DFT results

## Zr3Bi2 (R-3m)
PET-OMat-S (machine-learned potential) results
elastic modulus C44: 38.71 GPa
isotropic Poisson ratio (VRH): 0.323
longitudinal sound speed in the polycrystalline material: 3.626 km s⁻¹
transverse elastic wave velocity in the polycrystal: 1.855 km s⁻¹
Debye temperature from elastic constants: 208.1 K

## monoclinic Ta₅W₃N₈ (#12)
HISS+SOC results
computed E_gap: 0.00 eV

## MnNiCu2 (I4/mmm)
vdW-DF-cx results
magnetic moment: 1.03 Bohr magnetons per atom

## ReB2-type RuB₂, [0001] axis strained uniaxially by -1%
HSE06 results
computed E_gap: 0.00 eV
observed: unstrained RuB2 (Pmmn): band gap = 0 eV (a metal, no gap)

## CaMgLaGa (F-43m)
r²SCAN results
electron-phonon mass enhancement parameter λ: 0.242
conduction-electron mean free path at 300 K: 9.975 nm

## Ba2PdGe (R3m)
BEEF-vdW results
density of states within about 0.2 eV of the Fermi energy: 0.615 states/eV per atom
average vF: 3.178 10⁵ m/s

## rhombohedral Gd₂Ru₃Pt (#166)
r²SCAN results
remark: doubtful
mean atomic volume: 18.1 Å³/atom

## orthorhombic Ti₅Mo₃ (#25)
PBEsol results
mean atomic volume: 15.9 Å³/atom

## K2NaLiZn2S4 (C222)
LDA results
computed E_gap: 2.12 eV

## monoclinic LaHS₂ (#11), [100] axis strained uniaxially by -1%
r²SCAN results
lowest zone-center optical phonon frequency (negative if imaginary): 70.49 cm^-1

## hexagonal Nb₄B₂SnSb (#187)
WC results
mean atomic volume: 16.1 Å³/atom

## rhombohedral LaFeO₃ (#167), [0001] axis strained uniaxially by -1%
r2SCAN-L results
density of states within about 0.2 eV of the Fermi energy: 0.475 states/eV per atom
spin polarization ratio near the Fermi energy: -49.31 %
maximum local spin moment: 3.425 μ_B
observed: unstrained LaFeO3 (Pnma): ordered moment = 4.4 μB (for Fe, 110 K, neutron powder diffraction)

## anti-Ruddlesden-Popper Ca₄Sb₂O
evGW0@r2SCAN results
computed E_gap: 2.13 eV

## trigonal MgHg₅Se₄Te₂ (#156), (0001) in-plane biaxial strain of +2%
r²SCAN results
strain-induced change in total energy: 5.910 meV atom⁻¹
direction-averaged in-plane stress σip (positive for tension): 1.504 GPa

## orthorhombic LaAuZn₂Si (#44)
PET-OMat-S (machine-learned potential) results
mean atomic volume: 19.7 Å³/atom

## CaNbNO2 (P4mm)
PBEsol results
remark: doubtful
harmonic average of the effective mass of holes over crystal directions: 0.617 m_0

## rhombohedral HfSH₂ (#160)
r²SCAN results
bulk elastic modulus: 131 GPa

## Sn3ZnO4 (Amm2), -2% biaxial strain in the (001) plane
MS0 results
computed E_gap: 0.63 eV

## spinel ZnIn₂O₄ (#227)
r²SCAN results
mean high-frequency relative permittivity: 4.219
long-wavelength index of refraction (isotropic average): 2.054
birefringence Δn (ne − no): 0.000

## tetragonal Ru₂AlSn (#123)
PBEsol+DMFT results
largest local d moment surviving at long times in the paramagnet: 0.064 μ_B
largest instantaneous d-electron local moment: 1.395 μ_B
quasi-particle mass in units of the bare band mass: 1.140

## CsNaCd2Sb2 (P-3m1)
WC results
lowest zone-center optical phonon frequency (negative if imaginary): 46.56 cm^-1

## trigonal CsRbZn₂P₂ (#164)
r²SCAN results
average lattice thermal conductivity at 300 K: 3.704 W m⁻¹ K⁻¹
lattice thermal conductivity perpendicular to the c axis at 300 K: 4.786 W m⁻¹ K⁻¹
κph ∥ c at 300 K: 1.540 W m⁻¹ K⁻¹
isotopically pure lattice thermal conductivity κ_pure at 300 K, averaged over x, y and z: 3.841 W m⁻¹ K⁻¹

## orthorhombic TiMoN (#31)
r²SCAN results
unit cell dimension a: 2.948 Å
unit-cell edge length b: 5.192 Å
c lattice constant: 4.703 Å
crystallographic density Dx: 7.282 g/cc
mean nearest-neighbour (NN) spacing: 2.062 Å

## cubic Cs₃SO₄H (#215), lattice parameters set to Cs₃SO₄F values
vdW-DF2 results
lowest zone-center optical phonon frequency (negative if imaginary): -35.16 cm^-1

## rhombohedral BaPdAlGa (#160)
PBEsol results
in-plane ρλ product: 14.47 10⁻¹⁶ Ω m²
isotropic Poisson ratio (VRH): 0.319
longitudinal sound speed in the polycrystalline material: 3.912 km s⁻¹
transverse elastic wave velocity in the polycrystal: 2.017 km s⁻¹
Debye temperature from elastic constants: 231.1 K

## tetragonal Ba₂GaO₃Cl (#129)
PBEsol results
remark: without LO-TO splitting
top zone-centre optical mode: 590 cm^-1

## tetragonal CuAsN₂ (#122), lattice parameters set to CuPN₂ values
evGW@r2SCAN results
computed E_gap: 2.14 eV

## tetragonal CdSnZn₂Te₄ (#82)
HSE06 results
computed minimum direct band gap: 1.850 eV

## monoclinic K₆Ag₂IBr₃ (#5)
HSE06 results
heat of formation: -1.17 eV per atom

## trigonal ZrReSe₃Te (#156), under 4 GPa pressure
rVV10 results
remark: without LO-TO splitting
top zone-centre optical mode: 269 cm^-1

## tetragonal ScTi₂Ga₄ (#139)
PBEsol results
remark: doubtful: the average over energy may be far from the value at the Fermi level itself, and can even change the other way
density of states within about 0.2 eV of the Fermi energy: 0.770 states/eV per atom

## rhombohedral KScS₂ (#166)
HSE06 results
mean atomic volume: 23.1 Å³/atom
observed: volume = 22.76 Å³/atom (292 K, diffraction)